First-principles data

Task: estimate the r²SCAN+rVV10 result for Rb2Cu2NpTe4 (C2/m).
Answer: band centre from the valence band top (filled shells, Np 5f) -1.25 eV, electrons per atom (filled shells, Te 5s) 1.7, band centre from the valence band top (filled shells, Te 5s) -10.94 eV, electrons per atom (filled shells, Te 5p) 4.7 and band centre from the valence band top (filled shells, Te 5p) -2.54 eV

Q: What does r²SCAN shifted to the HSE06 gap give for lanthanum polyphosphate (LaP3O9) (C2221)?
A: The refractive index at 589 nm (along a) is 1.61, the refractive index at 589 nm (along b) is 1.60 and the refractive index at 589 nm (along c) is 1.58.
In experiments on LaP3O9 (amorphous), the refractive index is 1.6 (at 546.1 nm) and the refractive index is 1.6 (at 546.06 nm, melt-quenched glass).

Q: What does HSE06 give for calcium indium oxide (CaIn2O4) (Fd-3m)?
A: The calculated band gap is 3.56 eV.
In experiments on CaIn2O4 (Pnma), the band gap is 3.2 eV (powder, approximate, RuO2-loaded photocatalyst).

Q: What does r²SCAN give for celestite (strontium sulphate)?
A: The field gradient Vzz (Sr) is 4.44 ×10²¹ V/m², the field gradient's asymmetry (Sr) is 0.78, the quadrupole coupling size (Sr) is 32.7 MHz, the highest NQR line (Sr) is 5.18 MHz, the field gradient Vzz (S) is -0.60 ×10²¹ V/m² and the field gradient's asymmetry (S) is 0.88.
Experimentally, it has a field gradient asymmetry of 0.7 (for Sr, by solid-state NMR, on a powder), a quadrupole coupling of 28.3 MHz (for Sr, for ⁸⁷Sr, by solid-state NMR, on a powder) and a field gradient asymmetry of 0.84 (for S, give or take 0.1, by solid-state NMR).

Q: What does r²SCAN+rVV10 give for C14H16N2O8Zn (P-1)?
A: The formation energy is -0.43 eV per atom.

Task: estimate the r²SCAN result for Nb14WSb (Cmmm).
Answer: states at Fermi level with spin-orbit coupling 1.00 per eV per atom

Q: What does r²SCAN give for Li3AgU3Se8 (R-3m)?
A: The volume is 24.7 Å³ per atom.

Task: estimate the r²SCAN result for CaAu6In (Pm-3).
Answer: interband ε2 (0.5 eV) 54, interband ε2 (0.75 eV) 44, interband ε2 (1 eV) 39, interband ε2 (1.25 eV) 41, interband ε2 (1.5 eV) 22 and interband ε2 (2 eV) 11

Q: What does r²SCAN give for HfZr2In3 (Cmmm)?
A: The nearest neighbours (Hf–Zr) is 3.12 Å, the nearest neighbours (Zr–In) is 3.12 Å and the nearest neighbours (In–In) is 3.13 Å.

Task: estimate the r²SCAN result for ScTiNi4Ga2 (P-6m2).
Answer: permittivity at 633 nm (ε1) 4.0 and permittivity at 633 nm (ε2) 20

Task: estimate the r²SCAN+rVV10 result for CsNaCdCl4 (P21/m).
Answer: hole mass (along b) 0.65 m_e and hole mass (along [101]) 21 m_e

Task: estimate the r²SCAN result for LaCo2B2N (I4/mmm).
Answer: elastic constant (C11) 312 GPa, elastic constant (C12) 168 GPa, elastic constant (C13) 152 GPa, elastic constant (C33) 284 GPa, elastic constant (C44) 82.9 GPa and elastic constant (C66) 158 GPa

Q: What does r²SCAN+U+rVV10 give for Mn3F8 (Cc)?
A: The volume is 13.1 Å³ per atom.

Task: estimate the r²SCAN with spin–orbit coupling result for LiNbRuSn (F-43m).
Answer: r2SCAN gap with the coupling 0.62 eV

Q: What does r²SCAN+rVV10 give for SnReO4Cl (Pmn21)?
A: The electrons per atom (filled shells, Sn 5s) is 1.8, the band centre from the valence band top (filled shells, Sn 5s) is -3.39 eV, the electrons per atom (filled shells, Sn 5p) is 1.0, the band centre from the valence band top (filled shells, Sn 5p) is -3.09 eV, the electrons per atom (filled shells, Re 5d) is 3.9 and the band centre from the valence band top (filled shells, Re 5d) is -5.59 eV.

Q: What does r²SCAN give for HfPtAu (P4/mmm)?
A: The volume is 17.7 Å³ per atom.

Q: What does r²SCAN+rVV10 give for K4HgAs2 (R-3m)?
A: The bulk modulus is 18 GPa.

Task: estimate the r²SCAN result for Ca8Pd2Sn (C2/m).
Answer: width of hyperbolic range 0.00 eV and mean interband ε2 from 800 to 2500 nm 32

Q: What does r²SCAN give for Sr8NiAu2 (C2/m)?
A: The shear modulus is 8.9 GPa, the Young's modulus is 23.4 GPa, the Poisson ratio is 0.32, the density is 4.21 g/cm³, the hydrostatic bulk modulus is 21.4 GPa and the universal anisotropy index is 1.0.

Q: What does r²SCAN+rVV10 give for CsYUSe5 (Cmcm)?
A: The sizes of spin moments (with spin-orbit coupling, U) is 1.88 μB.

Q: What does r²SCAN+rVV10 give for Y5As4Te (C2/m)?
A: The shear modulus is 55.3 GPa, the Young's modulus is 135 GPa, the Poisson ratio is 0.22, the density is 5.73 g/cm³, the hydrostatic bulk modulus is 80.7 GPa and the universal anisotropy index is 0.65.

Q: What does r²SCAN+rVV10 give for CrH2C4PO4 (Cmce)?
A: The electron effective mass is 17.00 electron masses.

Q: What does r²SCAN give for Li2SrSiSe4 (I-42m)?
A: The electron mass (in the ab plane) is 0.44 m_e and the electron mass (along c) is 0.37 m_e.

Task: estimate the r²SCAN+rVV10 result for PbZnCl4 (I41/amd).
Answer: formation energy -1.40 eV per atom